Formula	Symmetry	Case	Method	Remark	Result	measured
Au5AgZn	P4/mmm	-	HSE06	-	density of electronic states g(E) within roughly 0.2 eV on either side of the Fermi level 0.213 states/eV per atom	-
SrAg6F8	R-3, #148	-	r²SCAN-L	-	reciprocal of the direction-averaged inverse hole effective mass 4.455 m0	-
ZrV2NbN4	P4/mmm	-	SevenNet-0 (machine-learned potential)	not the ground state	enthalpy of formation -1.08 eV per atom	-
SrZnC2O6	R-3, #148	-	r²SCAN+D3(BJ)	-	m_e* 0.93 m0	-
Co8B3C	P422, #89	-	SevenNet-l3i5 (machine-learned potential)	-	enthalpy of formation -0.15 eV per atom	-
Si2CN4	Aea2, #41	ε_[100] = -2.4%, uniaxial	PBEsol	without LO-TO splitting	highest optical phonon frequency at Γ 2305 cm-1	-
ordered Hf0.5Zr1.5ZnIn	I4mm, #107	-	r²SCAN+rVV10	-	enthalpy of formation -0.33 eV per atom	-
KBiSTe	R3m, #160	-	r²SCAN	doubtful	reciprocal of the direction-averaged inverse hole effective mass 2.178 m0	-
CaMgSe2	C2/m, #12	-	r²SCAN	-	m_e* 0.26 m0	-
ordered In0.75Al0.25As0.5Sb0.5	Cmm2, #35	-	CAM-B3LYP	-	computed energy gap 2.78 eV	-
GaAl2N3	Imm2, #44	at 5 GPa	WC	-	computed minimum direct band gap 3.356 eV	GaAl2N3 (alloy, P63mc): band gap = 4.87 eV (film, optical transmittance and reflectance)
La6BiS12	R-3	-	HISS	-	average volume per atom 27.4 Å3/atom	-
BiAlO3	R-3, #148	-	r²SCAN+D3(BJ)	-	density 6.689 g/cm^3; ⟨d_NN⟩ 1.930 angstrom; cell length a 4.973 angstrom; cell parameter along the c axis 19.75 angstrom; average nearest-neighbor distance at the 6-coordinate Al site 1.894 angstrom	BiAlO3 (perovskite, R3c): density = 8.201 g/cm³ (from unit-cell volume)
BaAlCu2	R3m	-	PBEsol	-	bulk resistivity × MFP, c direction 23.23 10⁻¹⁶ Ω m²	-
ordered ZnS0.75Te0.25	Cm, #8	-	PBEsol	-	m_e* 0.15 m0	-
SrInAlTeSe3	Aem2, #39	-	PBEsol	-	static k value 11.5	-
MgZn2S2Te	Imm2	-2.4% uniaxial strain along [100]	DD-r²SCANH	-	computed energy gap 2.31 eV	-
BN	F-43m	-0.5% biaxial strain in the (111) plane	r²SCAN	-	cell length a 3.602 angstrom; density 3.527 g/cm^3; ⟨d_NN⟩ 1.558 angstrom; minimum distance from N to its nearest neighbors 1.558 angstrom; maximum first-shell bond length around nitrogen 1.566 angstrom; out-of-plane strain ε_⊥ for the (111) orientation 0.078 %	unstrained BN (cubic, F-43m): density = 3.49 g/cm³ (polycrystal, compact pressed at 2440 C, no residual graphitic BN, water immersion); unstrained BN (zincblende, F-43m): a = 3.62 Å (298 K)
GaBN2	P-4m2, #115	-	TPSS	doubtful: the cell and its end members may not have kept one structure	BN–GaN mixing energy (F-43m endmembers as reference) 338.6 meV per atom	-
Rb2CuAuO4	Amm2	-	WC	-	average volume per atom 20.9 Å3/atom	-
Al5PSb4	I-4	+2.4% biaxial strain in the (001) plane	r²SCAN	-	cell length a 9.763 angstrom; cell parameter along the c axis 5.895 angstrom; density 3.859 g/cm^3; ⟨d_NN⟩ 2.553 angstrom; minimum distance from Al to its nearest neighbors 2.426 angstrom; maximum first-shell bond length around aluminum 2.703 angstrom	-
CoAu2CuSn2	Immm, #71	ε_[100] = +0.75%, uniaxial	HSE06	not the ground state; doubtful	strain-induced change in total energy 0.336 meV per atom; uniaxial stress (tension positive) 0.608 GPa	-
gamma-nickel orthosilicate	-	+3% (111) biaxial strain	TPSS	-	net magnetic moment μ 0.57 μ_B/atom	-
Pb3HgSnTe5	R3m, #160	-	PET-OMAD-S (machine-learned potential)	without LO-TO splitting	highest optical phonon frequency at Γ 128 cm-1	-